Simulation summary

[PBEsol] Zn5Se3Te2 in Imm2: lattice constant a = 4.115 Å, lattice constant b = 20.59 Å, lattice constant c = 5.788 Å, density = 5.548 g/cm³, mean distance to the nearest neighbour = 2.475 Å, shortest distance between two atoms = 2.436 Å
[LDA] Ti2SSe3, sheet: lattice constant a = 6.809 Å, mean distance to the nearest neighbour = 2.456 Å, height between the outermost atoms = 3.122 Å, mean distance from Se to its 3 nearest neighbours = 2.510 Å
[PBE] ordered CdSe₀.₇₅Te₀.₂₅ in Cm, Cd-site Sb (site 1 of 4), doped with 25% antimony: lattice constant a = 15.40 Å, lattice constant b = 4.748 Å, lattice constant c = 7.394 Å, mean distance from the doped site to its 4 nearest neighbours = 2.845 Å, change in volume per atom = 2.004 %
[PBE] IrIn₂ in Fddd: lattice constant a = 5.412 Å, lattice constant b = 9.945 Å, lattice constant c = 18.31 Å, density = 11.37 g/cm³, mean distance to the nearest neighbour = 2.765 Å, shortest distance between two atoms = 2.732 Å
[PBEsol] YGa₃ in P6₃/mmc: lattice constant a = 6.217 Å, lattice constant c = 4.475 Å, density = 6.610 g/cm³, mean distance to the nearest neighbour = 2.811 Å, shortest distance between two atoms = 2.750 Å
[PBE] B4N2PAs in P3m1: lattice constant a = 2.954 Å, lattice constant c = 9.912 Å, density = 3.927 g/cm³, mean distance to the nearest neighbour = 1.716 Å, shortest distance between two atoms = 1.578 Å
[PBEsol] TiSSe, sheet: lattice constant a = 3.361 Å, height between the outermost atoms = 3.109 Å
[PBE] rhombohedral bismuth ferrite in R3c (remark: not the ground state): lattice constant a = 5.570 Å, lattice constant c = 13.89 Å, density = 8.352 g/cm³, mean distance to the nearest neighbour = 2.057 Å, mean distance from Bi to its 6 nearest neighbours = 2.417 Å; vs measured: a = 5.578, c = 13.862 Å (rhombohedral, powder, XRD Rietveld), density = 8.4 g/cm³
[PBE] VNi₂, (010) film, ≈7-Å-thick layer: lattice constant a = 2.536 Å, lattice constant b = 7.613 Å, mean distance to the nearest neighbour = 2.480 Å, height between the outermost atoms = 5.343 Å
[PBE] double perovskite Ba2MgWO6 in Fm-3m: lattice constant a = 8.175 Å; vs measured: a = 8.098 Å
[PBEsol] NaGdSSe in R3m: lattice constant a = 4.054 Å, lattice constant c = 20.19 Å, density = 5.049 g/cm³, mean distance to the nearest neighbour = 2.829 Å, shortest distance between two atoms = 2.756 Å
[PBE] chalcopyrite MgSiP2 in I-42d: lattice constant a = 5.746 Å, lattice constant c = 10.25 Å; vs measured: a = 5.72, c = 10.11 Å
[PBE] In₅AlSb₆ in P1, In-site Si (site 1 of 5), 1-in-10 replacement: lattice constant a = 4.637 Å, lattice constant b = 8.010 Å, lattice constant c = 12.20 Å, mean distance from the doped site to its 4 nearest neighbours = 2.697 Å, change in volume per atom = -1.228 %
[PBEsol] potassium pentafluoroaluminate in P4/mmm, Al-site Si, 1-in-4 replacement: lattice constant a = 6.032 Å, lattice constant c = 3.741 Å, mean distance from the doped site to its 6 nearest neighbours = 1.723 Å, change in volume per atom = 5.319 %
[PBE] NbSiC₂ in P6₃mc: lattice constant a = 3.207 Å, lattice constant c = 11.14 Å
[PBEsol] LaBiAl2O6 in R32, Mg substituting for Bi, 1 in 4: lattice constant a = 5.328 Å, lattice constant c = 12.99 Å, mean distance from the doped site to its 3 nearest neighbours = 2.157 Å, change in volume per atom = -1.104 %